Computed values

compound	space group	system	method	remark	result	experiment
wurtz-stannite Ag2MnSnS4	-	-	HSE06	-	calculated band-gap energy 1.78 eV	Ag2MnSnS4 (monoclinic): band gap 2.0 eV
AgCuCdSiTe4	I-4	-	r2SCAN+rVV10	-	crystal density 5.85 g/cc; energy above the lowest-energy combination of other phases 12 meV per atom; cohesive energy per atom 3.13 eV atom⁻¹	-
Ta3Ga2	P4/mbm	-	r2SCAN	-	formation energy per atom -0.36 eV atom⁻¹	-
CaNi4As3	P4/mmm	-	r2SCAN	-	formation energy per atom -0.52 eV atom⁻¹	-
Fe2Co3Al	Cmmm	-	r2SCAN	-	largest atomic magnetic moment 3.02 μ_B; magnetic polarization J 1.70 T; abs(P(EF)) 97 %; energy of the lowest non-ferromagnetic order relative to the ferromagnetic state 178 meV per magnetic atom	-
Sr2PtAgSn2	Pmc21	-	r2SCAN	-	K0 61 GPa	-
phase III Na2SO4	-	-	HSE06	-	calculated band-gap energy 7.10 eV	-
POBr2F	Pnma	-	G0W0 with spin-orbit coupling	-	calculated band-gap energy 7.64 eV	-
Zr3NbSe8	R-3m	-	r2SCAN+rVV10	-	volume per atom 25.3 A^3/atom	-
chalcopyrite MgGeP2	-	-	the relaxation of a second structure type (r2SCAN)	-	DFT energy gap shift ΔEg (initial phase → α-NaFeO2-type polymorph) -1.73 eV; relative volume change on going to the α-NaFeO2-type phase -19.6 %	-
TaFePd6	P4/mmm	-	r2SCAN	-	formation energy per atom -0.35 eV atom⁻¹	-
InTeS	P21/c	-	HSE06	-	calculated band-gap energy 1.45 eV	-
(001)-oriented SrLaNiRuO6 surface	Pc	-	r2SCAN	may be polar	E_surf 1.46 J/m²	-
TaPt2	Cmcm	-	r2SCAN	-	formation energy per atom -0.82 eV atom⁻¹	-
AlSiS	R-3m	-	AFQMC on cohesion (with the RPA's size correction)	-	E_coh (AFQMC) 4.51 eV atom⁻¹; fraction of the cohesive energy due to electron correlation 34.6 %	-
CdI2-type SiS2	-	-	HSE06	-	calculated smallest direct gap 2.85 eV	-
Sc4IrGa12	Im-3m	-	r2SCAN	-	volume per atom 16.9 A^3/atom	-
Mg3FeO4	C2/m	-	r2SCAN+U	-	K0 161 GPa	Mg0.75Fe0.25O (alloy, Fm-3m): bulk modulus 160 GPa (300 K, spin-crossover EOS refit)
TiGaGe	Cmcm	-	r2SCAN	-	volume per atom 15.8 A^3/atom	-
(100)-oriented Co21In2B6 surface	Fm-3m	-	r2SCAN	-	E_surf 2.18 J/m²	-
CdAl4Sb4S	I-4	(100) surface	r2SCAN+rVV10	-	E_surf 0.69 J/m²	-
HgCd3Te4	P-43m	-	r2SCAN+rVV10	-	K0 43 GPa	-
CsCl-type MnZn	-	-	r2SCAN	-	formation energy per atom -0.11 eV atom⁻¹	-
CrP2O7	P21	-	HSE06	-	calculated band-gap energy 2.15 eV	-
SiAs4Se8	P-4	scheme: MBD, parts: layers	HSE06+MBD (on r2SCAN+rVV10's structures)	-	interlayer binding energy at the HSE06+MBD level 10.2 meV Å⁻²	-
(N2H6)(AsF3)F2	Pnn2	-	r2SCAN	-	formation energy per atom -1.27 eV atom⁻¹	-
NbNiAl	Amm2	-	r2SCAN	-	calculated band-gap energy 0.00 eV	-
KScSiO4	Pnma	-	r2SCAN	-	crystal density 3.22 g/cc; energy above the lowest-energy combination of other phases 77 meV per atom; cohesive energy per atom 6.06 eV atom⁻¹	-
GeAsSe	Pnna	-	HSE06	-	calculated band-gap energy 2.27 eV	-
4H-BaMnO3	P63/mmc	-	DFT (HSE06)	-	HSE06 band gap before the G0W0 quasiparticle correction 3.38 eV	-
BaGe2P2	P42mc	-	HSE06	-	calculated smallest direct gap 1.35 eV; calculated Eg (with SOC) 1.25 eV	-
Cu2MgSiSe4	Pmn21	-	r2SCAN	-	volume per atom 22.0 A^3/atom	volume 21.98 Å³/atom (293 K, diffraction)